DFT results

DFT-r2SCAN predicts that Tm3Mn3Ga2Si (P-62m) (remark: 4f moments left out) has a net magnetization of 0.00 μB per atom.
DFT-r2SCAN predicts that Ti$_3$Bi$_4$O$_{12}$ (I4/mmm) has a theoretical E$_g$ of 1.98 eV. As measured, Ti3Bi4O12 (phase not stated) has a band gap of 3.1 eV.
r2SCAN+U predicts that CrF$_3$ (R-3c) has a volumetric mass density of 3.90 g/cm³ and a signed distance to the hull of all other phases (positive above) of -209 meV per atom. Measurements on it find a density of 3.8 g/cm³ (rhombohedral).
r2SCAN+rVV10 gives Mg5O(OH)8 (P-3m1) a K$_0$ of 64 GPa.
r2SCAN+rVV10 gives a (010)-oriented HfAsTe surface (Immm) a surface energy γ of 0.75 J/m2.
DFT-r2SCAN predicts that WZrO$_4$ (I4$_1$/amd) has a cell volume per atom of 10.5 Å^3/atom.
derived from DFT (r2SCAN) predicts that ScBi$_3$O$_6$ (Ia-3) (start: r²SCAN) has a starting DFT (r2SCAN) gap for G0W0 of 2.53 eV.
DFT-PBEsol gives a (101)-oriented ZrHfC surface (Imma) a surface energy γ of 2.41 J/m2.
DFT-r2SCAN predicts that wurtzite LiBr has a lowest eigenvalue of the piezoelectric strain tensor d$_{3jk}$ (field along polar axis 3) of -8.0 pC/N, a maximum thickness-shear mode (TSM) coupling k² of 8.8 %, a maximum e$_{31}$,f of 0.27 C/m2 and a max. harvester FoM e$_{31}$,f²/ε of 1.6 GPa.
DFT-r2SCAN gives RuB (P-6m2) a cell volume per atom of 10.1 Å^3/atom.
DFT-r2SCAN gives orthorhombic Ba$_2$SiO$_4$ a cell volume per atom of 16.0 Å^3/atom. When it is measured, the volume is 15.84 Å³/atom (diffraction).
the RPA on the bulk modulus (on r2SCAN's orbitals) gives Al$_2$BeSiN$_4$ (I-42m) a bulk modulus in the random-phase approximation of 221 GPa.
DFT-r2SCAN predicts that Ti$_2$Si$_2$O$_7$ (C2/m) has a net magnetization of 0.00 μB per atom.
r2SCAN+rVV10 gives Ag$_2$RbCl$_3$ (Cmcm) a heat of formation of -1.15 eV per atom.
PET-MAD, in a cluster expansion on structures that the potential relaxed and DFT didn't predicts that CaSb$_2$Te$_4$ (R-3m) (pair: Ca Sb) has an ordering energy ΔE$_{ord}$ (CE trained on ML potential energies) of 9 meV per atom.
r2SCAN+U predicts that a (110)-oriented ZrFeSbO$_6$ surface (P4$_2$nm) has a surface energy γ of 1.09 J/m2.
DFT-r2SCAN predicts that cubic Sb$_2$O$_3$ has a net magnetization of 0.00 μB per atom.
DFT-r2SCAN predicts that a (11-24)-oriented ZnEuSi surface (P6$_3$/mmc) has a work function of 3.50 eV.
r2SCAN+rVV10 predicts that Zr$_2$Se$_3$S$_3$ (Pm) has a heat of formation of -1.35 eV per atom.
DFT-r2SCAN gives Be$_2$AuZr$_2$ (P4/mbm) a cell volume per atom of 15.7 Å^3/atom.
DFT-r2SCAN predicts that CsH$_2$PO$_2$ (Pnma) has a volumetric mass density of 2.96 g/cm³, a signed distance to the hull of all other phases (positive above) of 41 meV per atom and an energy of cohesion of 3.85 eV per atom.
DFT-HSE06 gives SrGeTeO6 (P312) a theoretical E$_g$ of 5.13 eV.
DFT-r2SCAN predicts that orthorhombic perovskite HfCdO$_3$ has a theoretical E$_g$ of 3.10 eV.
DFT-r2SCAN gives a (112)-oriented Zn$_2$La$_4$O surface (I4/mmm) a surface energy γ of 0.90 J/m2.
DFT-HSE06 gives BeGeAsP (Cc) a theoretical smallest valence-to-conduction band separation at the same k-point of 1.71 eV.
r2SCAN+DMFT at 600 K with a fixed double counting gives Ir$_4$Mn (I4/m) a relative DMFT spectral weight of the magnetic ions at the poorer gap edge (taken as 0 for no gap or a gap set by a wide band) of 0.00 %.
DFT-r2SCAN predicts that a (101)-oriented MoLiRbO$_4$ surface (Cc) has a surface energy γ of 0.38 J/m2.
DFT-r2SCAN predicts that InCu$_2$BS$_4$ (I-42m) has a net magnetization of 0.00 μB per atom.
DFT-r2SCAN gives Sr4Zn3Ga (Pm) a net magnetization of 0.06 μB per atom.
DFT-r2SCAN gives a (40-1)-oriented Zn$_2$TeS surface (Cm) (remark: may be polar) a surface energy γ of 0.45 J/m2.
rev-vdW-DF2 predicts that bismuthinite (Bi2S3) (Pnma) has a heat of formation of -0.41 eV per atom. Experimentally, it has a formation enthalpy of -34.2 kcal/mol (298 K).
DFT (HSE06) predicts that cryolite-type Na3CuF6 (P21/c) has an E$_g$ (HSE06 starting point for G₀W₀) of 4.26 eV.